Simulation summary

When Mg₂BiSbO₆ [R3̄] is calculated with DSH, the theoretical energy gap is 4.86 eV.

When ordered Li₃Sb₀.₅As₀.₅ [P4/mmm] (m/n superlattice, m = 1, n = 1) is calculated with DFT-PBEsol, the theoretical energy gap is 0.80 eV.

When TiNb₃Si₈ [Cm] is calculated with DFT-r2SCAN, the theoretical energy gap is 0.00 eV.

As measured, Li3VO4 (Pmn21) has an optical gap of 3.87 eV (single crystal, UV-visible transmission edge). We ran WC on Li3VO4 [C2/m] and found that its theoretical energy gap is 0.84 eV.

When GaB₂As₂Sb [P3m1] is calculated with TASK, the theoretical energy gap is 0.72 eV.

We ran DFT-HSE06 on WMo₂Al [P4₂/mmc] and found that its theoretical energy gap is 0.00 eV.

As measured, HfNb (phase not stated) has a band gap of 0 eV (a metal, no gap). We ran HSEsol on HfNb [P2₁/m] and found that its theoretical energy gap is 0.00 eV.

When YWN₃ [Pm] (+1.2% isotropic strain within the (001) plane) is calculated with WC, the theoretical energy gap is 0.97 eV.

We ran HSE06+D3(BJ) on BiInSb2S6 [Cm] (at 4 GPa) and found that its theoretical energy gap is 1.08 eV.

When ScCu₂Si₂ [I4/mmm] is calculated with DFT (LDA), the theoretical energy gap is 0.00 eV.

When ordered Sn₀.₅Ge₀.₅O [P4/nmm] (-1% [100] uniaxial strain) is calculated with DFT (LDA), the theoretical energy gap is 0.74 eV.

When ZrNbV₄ [F4̄3m] (-0.5% [111] uniaxial strain) is calculated with DFT-HSE06, the theoretical energy gap is 0.00 eV.

When unstrained CeO2 (Fm-3m) is measured, the band gap is 3.19 eV. When ceria (CeO₂) [Fm3̄m] (+0.75% [001] uniaxial strain) is calculated with M05, the theoretical energy gap is 4.41 eV.

When ordered Ta₀.₂Nb₀.₈ [I4/mmm] is calculated with DFT (LDA), the theoretical energy gap is 0.00 eV.

When TaNbMn [Imma] is calculated with DFT-PBEsol, the theoretical energy gap is 0.00 eV.

In experiments on unstrained PbCl2 (orthorhombic, Pnma), the band gap is 4.86 eV (5 K, from n=1 and n=2 excitons, assumed hydrogenic, exciton series). We ran LAK on PbCl₂ [P2₁/m] (+1.5% isotropic strain within the (100) plane) and found that its theoretical energy gap is 4.05 eV.

When GaAlB2N4 [R3m] (at 10 GPa) is calculated with DD-r2SCANH, the theoretical energy gap is 4.65 eV.

When BaCa₄Cd [P4/mmm] (-3% isotropic strain within the (001) plane) is calculated with DFT-r2SCAN, the theoretical energy gap is 0.00 eV.

We ran DFT-PBEsol on NbP₂ [C2/m] (+1% isotropic strain within the (001) plane) and found that its theoretical energy gap is 0.00 eV.

We ran evGW0@PBEsol on PbMg₃TeSSe₂ [Cm] and found that its theoretical energy gap is 2.87 eV.

We ran DFT-HSE06 on ordered MgScMo₀.₅W₀.₅O₄ [C2/m] (remark: not the ground state) and found that its theoretical energy gap is 1.84 eV.

When KNa₂PO₃S [Cm] (-1% isotropic strain within the (001) plane) is calculated with r2SCAN+D3(BJ), the theoretical energy gap is 4.74 eV.

We ran HSEsol on Ti₂Pt₂NiCuAl₂ [P4̄m2] and found that its theoretical energy gap is 0.00 eV.

In the lab, Bi2O3 (cubic) shows a band gap of 2.9 eV (300 K, approximate). When Bi₂O₃ [R3̄c] is calculated with DFT-HSE06, the theoretical energy gap is 3.43 eV.

We ran DFT-HSE06 on PtNi5 [P-6m2] (+1.5% biaxial strain in the (0001) plane, other dimensions held) and found that its theoretical energy gap is 0.00 eV.

When unstrained Cu2O (cubic cuprite, Pn-3m) is measured, the band gap is 2.17 eV (4 K, optical spectroscopy). We ran DFT-HSE06 on cuprite (Cu₂O) (+2% isotropic strain within the (110) plane) and found that its theoretical energy gap is 1.96 eV.

When LuInSe₂ [R3m] is calculated with DFT-r2SCAN, the theoretical energy gap is 0.76 eV.

Experimentally, unstrained AlN (zincblende, F-43m) has a band gap of 5.34 eV. When AlN [F-43m] (-1% biaxial strain in the (001) plane) is calculated with DFT-HSE06, the theoretical energy gap is 4.57 eV.

We ran r2SCAN+SOC on Ga₄PN₂Sb [Pm] and found that its theoretical energy gap is 0.00 eV.

We ran HSE12 on Nb4GaSiN2 [P-6m2] and found that its theoretical energy gap is 0.00 eV.

When unstrained ZnTiO3 (R-3) is measured, the band gap is 3.1 eV. When LiNbO3-type ZnTiO₃ (-0.8% [11̄00] uniaxial strain) is calculated with DFT-PBEsol, the theoretical energy gap is 2.87 eV.

We ran DFT (LDA) on Hf2RuN3 [Immm] and found that its theoretical energy gap is 0.00 eV.